- trigonal OTe5Zn6 in P31m: DFT-PBEsol V/N 24.5 Å3/atom
- Pb2SSe in P4/mmm, -1.2% biaxial strain in the (110) plane: DFT (LDA) V/N 25.7 Å3/atom
- orthorhombic ordered Rb0.5Li0.5TaO3 in Amm2, biaxially strained by -1% in the (001) plane: PET-MAD-S 1.6 (machine-learned potential) V/N 12.6 Å3/atom
- orthorhombic ScInAlN3 (scandium indium aluminum nitride) in Imm2, -1.5% [100] uniaxial strain: DFT-PBE V/N 11.0 Å3/atom
- monoclinic In2O3 (indium oxide) in C2/m, -0.5% [001] uniaxial strain: PET-MAD-S 1.6+D3(BJ) (machine-learned potential) V/N 13.0 Å3/atom [measured: unstrained In2O3 (R-3c): volume = 12.61 Å³/atom (diffraction)]
- trigonal ordered Cd0.5Zn0.5S in P3m1: SevenNet-0 (machine-learned potential) V/N 23.1 Å3/atom
- monoclinic intermetallic AuCuIn2Sn6 in C2: DFT-PBE V/N 25.8 Å3/atom
- monoclinic TiCl4 (titanium chloride) in P2/c: rev-vdW-DF2 V/N 24.7 Å3/atom [measured: TiCl4 (P21/c): volume = 29.62 Å³/atom (150 K, diffraction)]
- rhombohedral Bi8Te9 (bismuth telluride) in R-3m: r2SCAN+D3(BJ) V/N 35.0 Å3/atom [measured: volume = 34.02 Å³/atom (diffraction)]
- Hf2WGeO8 in P2: DFT (r2SCAN) V/N 13.8 Å3/atom
- Fe2Pt3Ni3 in P4mm, -1.5% biaxial strain in the (001) plane: EAM (force field) V/N 12.2 Å3/atom
- trigonal GeSiSn in P3m1, -1% [11-20] uniaxial strain: PBE+D3(BJ) V/N 25.9 Å3/atom